Computed values

HfSiC2 (space group P3m1) / GGA-PBEsol / calculated bandgap energy 0.81 eV
SnCSi$_{2}$O$_{8}$ (space group Pmmm) / HSE06@PBE / calculated bandgap energy 2.18 eV
WCl$_{6}$ (tungsten hexachloride) (space group Im$\bar{3}$m), (001)-plane biaxial strain: +1% / DFT-LDA / calculated bandgap energy 1.72 eV
BiTeCl (space group P63mc), +1.5% uniaxial strain along [0001], other dimensions held / r²SCAN+D3(BJ) / calculated bandgap energy 1.59 eV [measured: unstrained BiTeCl (polar hexagonal layered, P63mc): band gap = 0.7 eV (optical spectroscopy)]
HfTi$_{3}$O$_{8}$ (space group Cmmm) / HSE / calculated bandgap energy 3.46 eV
Ta$_{2}$O$_{5}$ (tantala) (space group Cmmm), (010)-plane biaxial strain: +1.2% / PBE0@PBE / calculated bandgap energy 4.53 eV [measured: unstrained Ta2O5 (phase not stated): band gap = 3.9 eV]
Ga3B2NP4 (space group R3m), +6.75% shear strain between [0001] and [11-20] / rSCAN (remark: doubtful: the gap is so narrow that the bands may be crossed or inverted) / calculated bandgap energy 0.04 eV
HfSiO$_{4}$ (hafnium orthosilicate) (space group Cmmm), +1.5% [001] uniaxial strain / HSE06@PBE / calculated bandgap energy 3.76 eV [measured: unstrained HfSiO4 (amorphous): band gap = 6.0 eV]
GaAlO$_{3}$, two-dimensional crystal / HSEsol / calculated bandgap energy 3.07 eV
Na$_{2}$Hf$_{3}$Cl$_{8}$ (space group R3m), +4.5% (11$\bar{2}$0) biaxial strain, out-of-plane dimension fixed / rev-vdW-DF2 (remark: doubtful: the gap is so narrow that the bands may be crossed or inverted) / calculated bandgap energy 0.11 eV
CaFCl (space group F-43m) / WC / calculated bandgap energy 6.19 eV
rock-salt scandium mononitride, applied [001]–[110] shear of +2.25% / GGA-PBE / calculated bandgap energy 0.00 eV [measured: unstrained ScN (rock salt, Fm-3m): band gap = 1.2 eV (ARPES)]
AlB$_{5}$N$_{3}$P$_{3}$ (space group Amm2), under an applied pressure of 1.5 GPa / r²SCAN+rVV10 / calculated bandgap energy 0.00 eV
AsF$_{5}$ (arsenic pentafluoride) (space group P6$_{3}$/mmc) / HSE06@PBE / calculated bandgap energy 7.43 eV
PbTi$_{2}$SnO$_{6}$ (space group P4mm), (110)-plane biaxial strain: +0.75% / GGA-PBEsol / calculated bandgap energy 0.84 eV
ScGa$_{3}$O$_{6}$ (space group R3) / PBEsol0 / calculated bandgap energy 5.77 eV
BiGaSe2Te (space group R3m) / r²SCAN+D4 / calculated bandgap energy 0.16 eV
Rb$_{6}$BiAs (space group P4/mmm) / GGA-PBEsol / calculated bandgap energy 0.00 eV
LuPt$_{2}$Si$_{2}$ (space group I4/mmm) / WC / calculated bandgap energy 0.00 eV
HfZrS4 (space group P-4m2) / HSE06@PBE / calculated bandgap energy 1.66 eV
SnCSi$_{6}$ (space group R3m), (0001)-plane biaxial strain: +1.5% / r²SCAN / calculated bandgap energy 0.00 eV
InAlO$_{3}$ (space group R3c), (10$\bar{1}$0)-plane biaxial strain: -0.5% / DFT-LDA / calculated bandgap energy 2.21 eV
InGaSeTe (space group Cm) / GGA-PBE / calculated bandgap energy 0.00 eV
TiNbMo$_{2}$ (space group Imm2), (001)-plane biaxial strain: +1.6% / rev-vdW-DF2 / calculated bandgap energy 0.00 eV